Computed values

CdI$_{2}$ (cadmium(II) iodide), sheet by DFT (PBEsol) (remark: without LO-TO splitting) → highest optical phonon frequency at Γ 147 cm⁻¹
LuF3 [P-3m1], at 8 GPa by DFT (PBEsol) (remark: doubtful) → atomic volume 12.3 Å³/atom
MgCuO₂ [No. 123] by vdW-DF-cx (remark: without LO-TO splitting) → highest optical phonon frequency at Γ 706 cm⁻¹
TiS$_{2}$ (titanium(IV) sulfide) [P$\bar{3}$m1, #164], -1.5% equibiaxial strain in (0001) by DFT-LDA → atomic volume 17.0 Å³/atom [observed: unstrained TiS2 (P-3m1): volume = 19.14 Å³/atom (diffraction)]
Hg$_{3}$Ni$_{4}$Si$_{3}$ [Pm, #6] by DFT-LDA → DOS within ~0.2 eV of E$_{F}$ 0.286 states/eV per atom
Pb$_{2}$ZrTiO$_{6}$ (PZT 50/50) [Pmm2, #25], +3.38% [100]/[001] shear strain by PBEsol0 → calculated bandgap energy 4.51 eV
BN [F-43m] by rev-vdW-DF2 → calculated E$_{g}$ (direct) 8.838 eV [observed: BN (hexagonal (h-BN), P63/mmc): smallest direct gap = 6.45 eV (film, doped, 300 K, photocurrent excitation spectroscopy)]
CsKAu2 [P4/mmm] by PET-OMat-S (machine-learned potential) → E$_{form}$ -0.32 eV atom⁻¹